According to r2SCAN+rVV10, the Sc₂GeSe₄ (100) surface in Fd3̄m, No. 227 has a surface energy of 0.6 J/m^2.
According to r2SCAN, DyNi₂Si₂ in I4/mmm, No. 139 has a formation energy per atom of -0.9 eV/atom.
At the r2SCAN+D4 level, TiGeTe₄ in P2/m, No. 10 shows a compression modulus of 30 GPa.
According to r2SCANh, La₁₇Bi₆InO₃₆ in P1, No. 1 has a calculated E_gap of 3.8 eV.
According to r2SCAN, the ScTi₂N₂ (301̄) surface in C2/m, No. 12 has a surface energy of 1.9 J/m^2.
At the r2SCAN+rVV10 level, Ag₂HgSnTeSe₃ in P1, No. 1 shows a formation energy per atom of -0.2 eV/atom.
At the r2SCAN level, PrLu31O32(O2)16 in Cm (remark: 4f moments left out) shows a total magnetic moment per atom of 0.0 μB per atom.
According to r2SCAN, the Zr₂CoP (012) surface in P2₁/m, No. 11 has an E_vac − E_F of 3.8 eV.
At the r2SCAN+rVV10 level, the Pb₂CdTeO₆ (112) surface in P2₁/c, No. 14 (remark: perhaps lowered by a distortion) shows a surface energy of 0.9 J/m^2.
According to r2SCAN, HgAl₂O₄ in Fd3̄m, No. 227 has an average volume per atom of 11 A^3/atom.
At the PBEsol level, Ba15CuHf16O48 in I4mm shows a formation energy per atom of -3.3 eV/atom.
At the rev-vdW-DF2 level, TbSeI in Pmmn, No. 59 (remark: 4f levels left out) shows a calculated E_gap of 2.0 eV.
At the r2SCAN level, Mn₄FeGe₃ in P6₃22, No. 182 shows a total magnetic moment per atom of 1.9 μB per atom. In experiments on Mn0.8Fe0.2Ge0.6 (alloy, P63/mcm), the saturation moment per atom is 1.312 μB (Sucksmith balance).
At the r2SCAN+U level, Cu₈Al₁₅VO₃₂ in C2/m, No. 12 shows an average volume per atom of 9 A^3/atom.
According to DD-r2SCANH with spin-orbit coupling, monoclinic YNbO₄ has a calculated E_gap of 6.1 eV. When YNbO4 (C2/c) is measured, the band gap is 4.55 eV (monoclinic fergusonite, powder, UV-vis diffuse reflectance).
According to r2SCAN, the (111) surface of L12 TaIr3 in Pm-3m has a r2SCAN-calculated energy of nondissociative adsorption of CH₄ of -0.07 eV.
At the rev-vdW-DF2 level, NaTbSe₂ in R3̄m, No. 166 shows an average volume per atom of 25 A^3/atom.
At the HSE06, as a correction to r2SCAN+rVV10 level, the (100) surface of RbErHgTe3 in Cmcm (remark: a learned potential puts a cut that couldn't be used 0.06 J/m² lower; 4f levels left out) shows an ionization energy (HSE06) of 4.52 eV and an EA (HSE06) of 2.93 eV.
At the r2SCAN level, the Sc₂CoSn₆ (130) surface in Cmmm, No. 65 (no spin) shows a surface energy of 0.8 J/m^2.
At the r2SCAN+rVV10 level, the Sr₂SiS₄ (011) surface in P2₁/m, No. 11 shows a surface energy of 0.5 J/m^2.
According to r2SCAN, AgIr₇N₁₆ in P1, No. 1 has an elastic shear modulus of 166 GPa and a Young's modulus (Y) of 423 GPa.
According to r2SCAN, the Ba₂LaRuO₆ (111) surface in C2/m, No. 12 has a surface energy of 1.0 J/m^2.
At the r2SCAN level, Ag₂InGaTe₂Se₂ in C2, No. 5 shows a lightest principal electron mass of 0.09 m0, an electron effective mass in the heaviest direction of 0.10 m0, an energy separation to the next conduction band at the CBM of 2.02 eV, a smallest vertical gap to the next band up among states near the conduction band edge of 1.92 eV, an abs(E_c↑ − E_c↓) of 0.00 eV and a hole effective mass in the lightest direction of 0.65 m0.
According to r2SCAN, La₆CoPb₂ in Fm3̄m, No. 225 has a ρ_calc of 7.63 g/cm3, a decomposition energy (negative if stable) of 7 meV per atom, an atomisation energy per atom of 4.25 eV/atom and a Fermi-level density of states of 0.60 per eV per atom.
According to r2SCAN, a v_N⁰ center in Sr₈Fe₃N₈ in C2/m, No. 12 has a ΔM_tot per vacancy of 1 μ_B.
According to r2SCAN, CaLaSn₂ in Amm2, No. 38 has a formation energy per atom of -0.8 eV/atom.
At the r2SCANh level, Zn₁₅Ge₁₇O₄₈ in R3, No. 146 (no spin) shows a formation energy per atom of -1.7 eV/atom.
At the r2SCAN level, the AgCd₂AlS₄ (110) surface in Pmn2₁, No. 31 (against: CdS) shows a depth of the valence band maximum below the vacuum level in semilocal DFT of 6.31 eV and a χ (semilocal DFT) of 4.32 eV.
According to r2SCAN+rVV10, Al₂TeS₅ in P1, No. 1 has a formation energy per atom of -0.7 eV/atom.
At the r2SCAN+rVV10 level, Ti2N in P-3m1 (no spin) shows a formation energy per atom of -1.5 eV/atom. As measured, Ti2N (P42/mnm) has a formation enthalpy of -397.4 kJ/mol (handbook value quoted as experimental).
According to r2SCAN, anti-CdI2-type Ta₂C has a formation energy per atom of -0.7 eV/atom. When Ta2C (P-3m1) is measured, the formation enthalpy is -197.5 kJ/mol (298 K).
At the r2SCAN level, MnCo2Al4 in I4/mmm shows an elastic shear modulus of 89 GPa and a Young's modulus (Y) of 217 GPa.